Calculated properties

PET-OMat-S (machine-learned potential) run on SrCaPdGa [Amm2, No. 38] finished: average volume per atom = 28.2 Å3/atom
PBEsol run on LaNi2SbN [Cmcm, No. 63] finished: average volume per atom = 15.9 Å3/atom
PBEsol run on NiAu2Ga2 [P3m1, No. 156] finished: average volume per atom = 16.3 Å3/atom
PET-MAD-S 1.6 (machine-learned potential) run on Mg2Pb3S3Se2 [R-3m, No. 166] finished: average volume per atom = 24.1 Å3/atom
GAM run on HfPo [Fm-3m, No. 225] finished: average volume per atom = 27.9 Å3/atom; vs expt.: HfPo (P63/mmc): volume 23.95 Å³/atom (diffraction)
r2SCAN run on V6Ga2C [I4/mmm] finished: average volume per atom = 12.7 Å3/atom
MACE-MPA-0 (machine-learned potential) run on YAlCO [P63mc, No. 186] finished: average volume per atom = 13.6 Å3/atom
MACE-MPA-0 (machine-learned potential) run on Zn4Al3InN4O4 [P1] finished: average volume per atom = 12.0 Å3/atom
MACE-MPA-0 (machine-learned potential) run on Ti6In2O [P-3m1, No. 164] finished: average volume per atom = 16.4 Å3/atom
PBEsol run on Ba3As2S8 [P-3m1, No. 164] finished: average volume per atom = 25.7 Å3/atom
r2SCAN run on ScTi3As2 [I4mm, No. 107] finished: average volume per atom = 16.9 Å3/atom
r2SCAN run on Y3ScGe8 [C222, No. 21] finished: average volume per atom = 21.2 Å3/atom